First-principles data

According to r²SCAN, the (131) surface of Mn3Al2Ge (Cmmm) (remark: on (131), next to Mn) has a barrier to splitting gaseous CH4 in r2SCAN of 1.175 eV and a transition-state energy for splitting CH4 in r2SCAN of 1.18 eV.
At the r²SCAN+rVV10 level, CaBi2 (C2/m) shows a volume of 33.7 Å³ per atom. In the lab, CaBi2 (Cmcm) shows a volume of 30.82 Å³/atom (diffraction).
At the r²SCAN+U+rVV10 level, spinel MnCr<sub>2</sub>O<sub>4</sub> shows a net magnetic moment of 0.14 μB per atom. In experiments on it, the saturation moment per atom is 0.171 μB (spinel).
According to r²SCAN+rVV10, triclinic MnGa<sub>3</sub>(NO<sub>2</sub>)<sub>4</sub>(NO<sub>3</sub>)<sub>16</sub> (P1) has a formation energy of -0.46 eV per atom.
At the r²SCAN level, tetragonal TlAgS<sub>2</sub> (I-42d) shows an energy of the cheapest swap of two unlike atoms of 0.69 eV.
According to r²SCAN, the tetragonal Ti<sub>3</sub>Co<sub>2</sub> (001) surface (P4/mmm) (no spin) has a surface energy of 2.02 J/m².
According to HSE, Th2C2Te (C2/m) has a density of 9.42 g/cm³ and an energy above competing phases of 6 meV/atom.
At the r²SCAN level, the orthorhombic Rb<sub>2</sub>FeO<sub>4</sub> (001) surface (Pnma) shows an ionization potential of 4.49 eV.
According to r²SCAN+rVV10, Ca3Pt2 (R-3) has a theoretical band gap of 0.00 eV.
According to r²SCAN, monoclinic SrCa<sub>3</sub>Cu (P2<sub>1</sub>/m) has a volume of 38.8 Å³ per atom.
According to r²SCAN, CaLu2Co9 (R-3m) has a formation energy of -0.07 eV per atom.
At the r²SCANh level, cubic MnIn<sub>7</sub>Ga<sub>24</sub>N<sub>32</sub> (P-43m) shows a theoretical band gap of 1.11 eV.
According to r²SCAN+rVV10, tetragonal YBi<sub>2</sub>O<sub>4</sub>Br (P4/mmm) has a formation energy of -2.23 eV per atom.
According to r²SCAN, the hexagonal SrPd<sub>3</sub>In<sub>2</sub> (20-21) surface (P6/mmm) has a work function of 3.83 eV.
According to r²SCAN, Ti5Mn4Ag (P4/mmm) has an elongation of the equilibrium shape of 1 and a flatness of the equilibrium shape of 1.38.
At the r²SCAN level, rhombohedral Mg<sub>2</sub>OsCu<sub>3</sub> (R-3m) shows a formation energy of 0.09 eV per atom.
According to r²SCAN, orthorhombic NpGa<sub>4</sub> (Imma) has a shear modulus of 50 GPa and a Young's modulus of 123 GPa.
According to r²SCAN, RuIr2 (Immm) has a shear modulus of 248 GPa and a Young's modulus of 607 GPa.
At the r²SCAN level, He at an interstitial site (He<sub>i</sub>) in rhombohedral Zr<sub>6</sub>ON (R32) shows a binding energy of one added He atom of -2.36 eV, a volume that one added He atom takes up of 5.9 Å³ and a change of the cell's net moment with one He atom added of 0.00 μB.
According to r²SCAN+rVV10, tetragonal NOClF<sub>4</sub> (I4cm) has a net magnetic moment of 0.00 μB per atom.
According to r²SCAN, the monoclinic Rb<sub>8</sub>Na<sub>16</sub>Sb<sub>8</sub>Se<sub>31</sub>S (11-1) surface (Cm) has a surface energy of 0.26 J/m².
At the r²SCAN level, tetragonal Pr<sub>3</sub>ScCo<sub>8</sub>Sb<sub>8</sub> (P4/mmm) shows a density of 8.03 g/cm³, an energy above competing phases of 217 meV/atom and a states at Fermi level of 0.37 per eV per atom.
According to r²SCAN+rVV10, the chalcopyrite CuAlS<sub>2</sub> (102) surface has a surface energy of 0.86 J/m².
At the the study of a defect (r²SCAN, against HSE06's band edges, with one trapped carrier's self-interaction removed) level, Sc on Ti's site in pre-perovskite PbTiO3 (I4/m) shows a defect's formation energy in mid-gap, under the growth that favours it of 0.26 eV.
At the HSE level, orthorhombic CdAsP (Pna2<sub>1</sub>) shows a net magnetic moment of 0.00 μB per atom.
According to r²SCAN+rVV10, tetragonal Tl<sub>4</sub>PbTe<sub>3</sub> (I4cm) (no spin) has a volume of 32.4 Å³ per atom. Experiment gives Tl4PbTe3 (I4/mcm) a volume of 31.96 Å³/atom (diffraction).
According to r²SCAN, rhombohedral Ca<sub>2</sub>Zr<sub>7</sub>O<sub>16</sub> (R-3) has a bulk modulus of 184 GPa.
At the r²SCAN level, tetragonal Cu<sub>4</sub>Hg<sub>8</sub>PdGa<sub>3</sub>S<sub>16</sub> (I-4) shows a volume of 22.0 Å³ per atom.
At the r²SCAN+U level, triclinic UV<sub>2</sub>O<sub>6</sub> (P-1) shows a largest atomic moment of 1.10 μB, a magnetisation of 0.45 T and a lead of parallel spins over the best other order of 7 meV per magnetic atom.
At the r²SCAN level, Ba5Bi5O13 (C2) shows a net magnetic moment of 0.00 μB per atom.
According to HSE, triclinic ZnGa<sub>3</sub>ON<sub>3</sub> (P1) has a theoretical least direct gap of 2.61 eV, a theoretical band gap with spin-orbit coupling of 2.61 eV, a density of 5.98 g/cm³ and an energy above competing phases of 33 meV/atom.
At the r²SCAN level, the (110) surface of Zn2SiO5 (Imm2) shows a surface energy of 1.06 J/m².